First-principles data

formula, space group, system, method, remark, result, observed
manganese zinc sulfide MnZnS₂, No. 156, "Sn(Mn) defect, substituted fraction x = 1/9", PET-OMat-S (machine-learned potential), not the ground state, substitution energy 1.06 eV, -
vanadium niobium carbide VNbC₂, No. 187, "neutral Vac(Nb) defect, 36-atom cell, μ_i = μ_i(pure element)", DFT-PBEsol, -, formation energy 4.10 eV, -
Ba₃Sr₃PbSnO₂, No. 115, -, PBE+D3, -, formation energy -1.46 eV/atom, -
hafnium titanium silicide HfTiSi₂, No. 26, "(010)-oriented surface, thickness t = 15.4 Å", r2SCAN+D3(BJ)-ATM+SOC, -, work function 3.97 eV, -
MgSc2Ga2, P4/mbm, -, DFT-PBEsol, -, lattice constant a 7.174 Å; lattice constant c 3.769 Å, "a = 7.158, c = 3.917 Å (293 K, diffraction)"
Au2SnS3, Cc, "neutral Au vacancy (site 2 of 2), 36-atom cell", DFT-HSE06, -, calculated widest gap near the Fermi level 1.484 eV; calculated gap between filled and empty levels 0.716 eV; net spin moment of the cell 1 μB; largest spin moment on one atom 0.265 μB, -
indium sulfide In₄S₃, No. 58, -, r2SCAN+D4, -, hole mass (harmonic mean over directions) 0.349 m_e, -
magnesium zinc oxide MgZn₅O₆, No. 157, "Cl(O) defect (site 2 of 3), substituted fraction x = 1/18", RPBE, -, calculated widest gap near the Fermi level 1.304 eV; calculated gap between filled and empty levels 0.000 eV, -
Fe-Co-Ni compound FeCoNi, No. 156, -, PET-OMat-S (machine-learned potential), -, formation energy 0.02 eV/atom, -
Li₂Al₂SeS₃, No. 6, -, MACE-MPA-0 (machine-learned potential), -, volume 21.1 Å³/atom, -
Ta2O5, Cmmm, "(010) surface, 19.5 Å film", DFT-PBEsol, -, ionization energy 5.64 eV, -
In2GaP2Sb, P3m1, -, PET-OMAD-S (machine-learned potential), -, formation energy -0.12 eV/atom, -
BaClBr (100) surface, No. 129, thickness t = 7.4 Å, DFT-PBE, -, electron affinity 2.36 eV, -
niobium tungsten selenide NbWSe₄, No. 59, -, GFN1-xTB (tight binding), -, density of states within about 0.4 eV of the Fermi level 0.557 states/eV per atom, -
SnSiO₄ (010) surface, No. 65, thickness t = 16.1 Å, DFT-PBEsol, -, mean distance to the nearest neighbour 1.843 Å; distance between the film's outermost nuclei 15.27 Å; shortest distance between two atoms 1.740 Å, -
Ti2AlC MAX phase, P63/mmc, "Zn substituting for Al, 25% Zn", DFT-PBEsol, -, lattice constant a 3.035 Å; lattice constant c 13.62 Å; mean distance from the doped site to its 12 nearest neighbours 2.938 Å; change in volume per atom -0.423 %, -
Sr₂PbAl₃Ge₃H₃, No. 146, -, DFT-PBEsol, doubtful: the cell and its end members may not have kept one structure, energy of mixing from SrAlGeH and PbAlGeH in the P3m1 structure 5.265 meV/atom, -
Ag₂Mg₄Ga₂Se₇S, No. 6, -, DFT-r2SCAN, -, formation energy -1.02 eV/atom, -
lutetium oxide Lu₂O₃, No. 206, "neutral V(Lu) defect (site 2 of 2), 40-atom supercell", DFT-PBEsol, -, mean outward shift of the defect site's first shell of neighbours 0.304 Å; largest shift of a host atom 0.318 Å, -
platinum silicide Pt₂Si, No. 139, "(100)-oriented surface, thickness t = 5.9 Å", DFT (LDA), doubtful: it includes the strain energy of another functional's geometry, surface energy 1.94 J/m2, -
sodium iron arsenide NaFeAs, -, "(100) thin film, around 14 Å in thickness, indices relative to the ordered structure's axes, outermost As exchanged for Pb", DFT-PBEsol, "doubtful: the cells may be in different spin or electronic states, so their differences needn't come from the stated change", density of states within about 0.2 eV of the Fermi level 0.712 states/eV per atom; spin polarisation near the Fermi level -7.85 %; largest spin moment on one atom 2.154 μB, -
hafnium zirconium nitride Hf₃ZrN₄, No. 221, -, DFT-PBEsol, -, density of states within about 0.4 eV of the Fermi level 0.290 states/eV per atom, -
Cd₂SSe (112̄0) surface, No. 160, thickness t = 4.2 Å, DFT-PBEsol, -, mean distance to the nearest neighbour 2.476 Å; distance between the film's outermost nuclei 2.705 Å; shortest distance between two atoms 2.442 Å, -
Zr₃Si₃N₈, No. 146, -, DFT-r2SCAN, doubtful: it includes the strain energy of another functional's geometry, formation energy -1.29 eV/atom, -